Calculated properties

compound; space group; functional; E_form [eV atom⁻¹]; measured
Bi(HSeO3)(SeO3); Cmc21; r2SCAN+D4; -0.99; -
VPt3; Pm-3m; r²SCAN; -0.52; VPt3 (I4/mmm): formation enthalpy -110 kJ/mol (direct synthesis calorimetry at 1473 K)
LiPr2Ni2; Immm; r²SCAN; -0.13; -
Li3Pr4InMo8O32; C2; r2SCANh; -2.49; -
GdAg8CuHg14Ga8S32; P-4; r²SCAN; -0.49; -
HfIrCuSn; F-43m; r²SCAN; -0.49; -
V2O3(SO4)2; R32; r2SCAN+rVV10; -1.83; -
calcium titanate (CaTiO3); R-3c; r2SCAN+U; -3.44; CaTiO3 (Pnma): formation enthalpy -1660.6 kJ/mol, or -3.4422 eV/atom (298 K)